Zr-Ti-Bi compound ZrTi2Bi [P4_2/mmc, tetragonal], double counting: fixed, bands: pbesol, kelvin: 600; PBEsol+DMFT at 600 K with a fixed double counting, paramagnetic; E_g (DMFT, paramagnetic) 0.0 eV; correlation-induced mass enhancement calculated with DMFT 1.34; γ_DMFT per f.u. 24.7 mJ/(mol K²); largest persistent on-site moment along one axis in the paramagnetic DMFT solution 0.46 μ_B; largest equal-time local moment ⟨m_z²⟩^(1/2) from dynamical mean-field theory (DMFT) 1.74 μ_B
HgCd4S5 (mercury cadmium sulfide) [I-4, tetragonal]; r2SCAN+rVV10; ΔH_f -0.7 eV/atom
Ti4N (titanium nitride) [C2/m, monoclinic]; r²SCAN; net magnetization 0.0 Bohr magnetons per atom
HfSe2S [P21/m]; r²SCAN; net magnetization 0.0 Bohr magnetons per atom
ScVO3 [R-3], start: HSE06; DFT (HSE06); E_g (HSE06 starting point for G₀W₀) 2.72 eV
Ti2VO4 [Fdd2], (100) surface; r²SCAN; surface energy γ 1.7 J m-2
Cd5Te4S [R3m]; HSE06+D3; calculated min. direct gap 1.19 eV; theoretical density 5.81 g/cm3; energy above the lowest-energy combination of other phases 32 meV/atom
LiFe8O12 (lithium iron oxide) [P1, triclinic]; r2SCAN+U; ΔH_f -1.7 eV/atom
SnV6O12 (tin vanadium oxide) [R-3, rhombohedral]; a test of r2SCAN+U's magnetic order (no splitting calculated) (remark: not an altermagnet); average altermagnetic spin splitting (HSE06) 0.000 eV
dysprosium stannate (Dy2Sn2O7) [Fd-3m, cubic]; HSE; theoretical density 8.03 g/cm3; energy above the lowest-energy combination of other phases -63 meV/atom
Sr3Al3N5 (strontium aluminum nitride) [P-1, triclinic]; r²SCAN; net magnetization 0.0 Bohr magnetons per atom
Th4Ge3N2 [C2/m, monoclinic]; r²SCAN; net magnetization 0.0 Bohr magnetons per atom
LiSm2OsO6 (lithium samarium osmium oxide) [P2_1/c, monoclinic]; r²SCAN; maximum altermagnetic spin splitting 0.08 eV; average altermagnetic (AM) splitting of opposite-spin bands 0.017 eV; energy of the lowest non-altermagnetic order relative to the lowest altermagnetic order -1.1 meV per magnetic atom
calcium hexafluorophosphate (Ca(PF6)2) [P-4m2, tetragonal]; HSE; calculated min. direct gap 10.37 eV
Ca-Co-Ga compound CaCo2Ga3 [Cmcm, orthorhombic], (010) surface plane; r²SCAN; surface energy γ 1.3 J m-2
KSnO2 (potassium tin oxide) [P-1, triclinic]; r²SCAN; first-stage gravimetric O2 release capacity 4.2 %
Sr2NiNbO6 [Fm-3m]; r²SCAN; ΔH_f -2.7 eV/atom
Be2TeSe [R3m]; diffusion Monte Carlo on cohesion (with LDA's fixed nodes, against r2SCAN); cohesive energy correction ΔE_coh from diffusion quantum Monte Carlo -0.12 eV/atom
Mg2NbN3 (magnesium niobium nitride) [C2/c, monoclinic]; r²SCAN; theoretical density 4.15 g/cm3; energy above the lowest-energy combination of other phases -164 meV/atom; crystal binding energy relative to isolated atoms 5.28 eV/atom
NbMoAl6 [P4/mmm], (112) surface; r²SCAN; surface energy γ 1.5 J m-2
calcium nitride bromide (Ca2NBr) [R-3m, rhombohedral]; diffusion Monte Carlo on cohesion (with LDA's fixed nodes, against r2SCAN); cohesive energy correction ΔE_coh from diffusion quantum Monte Carlo -0.14 eV/atom
LiPtH3 (lithium platinum hydride) [Pm-3m, cubic]; r²SCAN; incompressibility 107 GPa
gadolinium molybdate (Gd2Mo3O12) [Pba2, orthorhombic]; r2SCAN+U; theoretical density 4.53 g/cm3; energy above the lowest-energy combination of other phases 11 meV/atom; vs observed: Gd2Mo3O12 (phase not stated): density 4.6 g/cm³
Cs2AsTe3 [P2_1/c, monoclinic]; HSE; ΔH_f -0.7 eV/atom
orthorhombic magnesium silicon nitride [Pna2_1, orthorhombic]; AFQMC on cohesion (with the RPA's size correction); AFQMC cohesive energy 5.39 eV/atom; correlation share of E_coh 37 %
Fe-Co-Al compound FeCoAl2 [P4/mmm, tetragonal], (101) surface plane; r²SCAN; surface energy γ 2.4 J m-2
Pr-Rh-Sn compound Pr3Rh2Sn2 [Pbcm, orthorhombic], (111) surface plane; r²SCAN; surface energy γ 1.0 J m-2
rock-salt sodium fluoride [Fm-3m, cubic]; r2SCAN+rVV10; cell volume per atom 12 Å³ per atom; vs observed: volume 12.49 Å³/atom (341 K, diffraction)
Gd-Ni-Ga compound GdNi2Ga [Pmma, orthorhombic]; r²SCAN (remark: the magnetic order is undecided); net magnetization 0.0 Bohr magnetons per atom
Nd-Co-Ga compound Nd2Co2Ga [Immm, orthorhombic]; r²SCAN (remark: 4f moments left out); largest atomic magnetic moment 1.55 μ_B; saturation magnetisation μ_0M_s 0.28 T; spin polarization ratio at the Fermi energy (absolute value) 8 %; ferromagnetic stabilization energy relative to the lowest competing magnetic order 28 meV per magnetic atom
Mg(BF4)F [C2/c, monoclinic]; r²SCAN; incompressibility 34 GPa
ceria (CeO2) [Fm-3m]; HSE; net magnetization 0.0 Bohr magnetons per atom